First-principles data

* NaPbIrH6 (sodium lead iridium hydride) (F-43m), point defect Ni_Ir, 1 out of 4: r2SCAN+rVV10 (remark: doubtful: the moment doesn't fit the electron count, so bands are partly filled on this k-mesh) computed largest energy gap near the Fermi level 1.396 eV, computed energy of the lowest unoccupied state relative to the highest occupied state 0.000 eV
* Hg6 Se1 Te5 (P2), point defect Cd_Hg (site 3 of 4), 1 out of 12: LDA computed largest energy gap near the Fermi level 0.593 eV, computed energy of the lowest unoccupied state relative to the highest occupied state 0.593 eV
* BaSi2 (P4332), Ni substituting for Si, 1 in 16: HSE06 computed largest energy gap near the Fermi level 0.239 eV [observed: undoped BaSi2 (orthorhombic): band gap 1.3 eV (polycrystal, resistivity vs temperature)]
* MgB4 (Pnma): HSE06 computed largest energy gap near the Fermi level 0.705 eV, computed energy of the lowest unoccupied state relative to the highest occupied state 0.705 eV
* Ga23 Ge1 S12 Se12 (P31m): HSE06+D3(BJ) (remark: doubtful) computed largest energy gap near the Fermi level 0.775 eV
* Ba1 O6 Sr1 W1 Zn1 (F-43m): r²SCAN computed largest energy gap near the Fermi level 3.376 eV, computed energy of the lowest unoccupied state relative to the highest occupied state 3.376 eV [observed: Ba1 O6 Sr1 W1 Zn1 (Fm-3m): band gap 3.5 eV (powder, 295 K, diffuse reflectance)]
* double perovskite MgLa2GeO6: HSE06 computed largest energy gap near the Fermi level 6.201 eV, computed energy of the lowest unoccupied state relative to the highest occupied state 6.201 eV
* Al4 As1 Ga2 Sb5 (P3m1): DSH computed largest energy gap near the Fermi level 0.960 eV, computed energy of the lowest unoccupied state relative to the highest occupied state 0.960 eV
* ordered In0.25Ga0.25Al0.5P (R3m): PBEsol computed largest energy gap near the Fermi level 1.118 eV, computed energy of the lowest unoccupied state relative to the highest occupied state 1.118 eV
* tungsten dioxydifluoride, point defect Nb_W in a sheet, 25% Nb doping: LDA computed largest energy gap near the Fermi level 0.566 eV, computed energy of the lowest unoccupied state relative to the highest occupied state 0.000 eV
* Mg2FeTaO6 (R3), Cl substituting for O (site 1 of 2), 16.7% Cl: HISS (remark: not the ground state; doubtful) computed largest energy gap near the Fermi level 4.767 eV
* H1 Se2 Ta1 (R3m): HSE06+D3(BJ) computed largest energy gap near the Fermi level 2.261 eV, computed energy of the lowest unoccupied state relative to the highest occupied state 2.261 eV